Simulation summary

Compound; Space group; System; Functional; Result; experiment
KCN5O2; Cc, monoclinic; -; GLLB-SC; calculated lowest direct band-gap energy E_dir 4.651 eV; -
TaMoW2; Fm-3m, cubic; -; PET-MAD-S 1.6 (machine-learned potential); "aggregate compressional wave velocity VP 4.489 km/s; transverse elastic wave velocity in the polycrystal 2.403 km/s; ΘD (elastic) 315.2 K"; -
Mo4IrRhCu2; P4/mmm, tetragonal; under biaxial strain of -3% in the (001) plane; r2SCAN+SOC; DOS near EF (about ±0.2 eV) 0.874 states/eV per atom; -
TaRu; P4/nmm, tetragonal; -; PBEsol; average volume per atom 16 Å³/atom; TaRu (P4/mmm): volume = 15.37 Å³/atom (diffraction)
Mg2RuFeO6; R3; R3 order with 54% unlike pairs; r2SCAN; enthalpy of formation -2.0 eV per atom; -
Ag4SiCS6; Pm; -; HSE06; "onset of the high-absorption region (α ≥ 10/μm) 2.914 eV; reflectivity at 589 nm 23.09 %; n(589 nm) 2.849; imaginary refractive index (589 nm) 0.065; n(193 nm) 2.062; imaginary refractive index (193 nm) 1.583"; -
TaTiSi2; R-3m, rhombohedral; -; r2SCAN; "crystallographic density Dx 7.101 g/cm³; mean NN distance 2.546 Å; unit-cell parameter a 3.605 Å; cell parameter along the c axis 17.77 Å; mean bond length between the Ti site and its 6 nearest neighbours 2.539 Å"; -
LiMnIrO6; P-31m, trigonal; -; PET-OMat-S (machine-learned potential); "max. Γ phonon freq. (computed cell) 619.4 cm⁻¹; ΔE relative to the P312 configuration 60.31 meV atom⁻¹"; -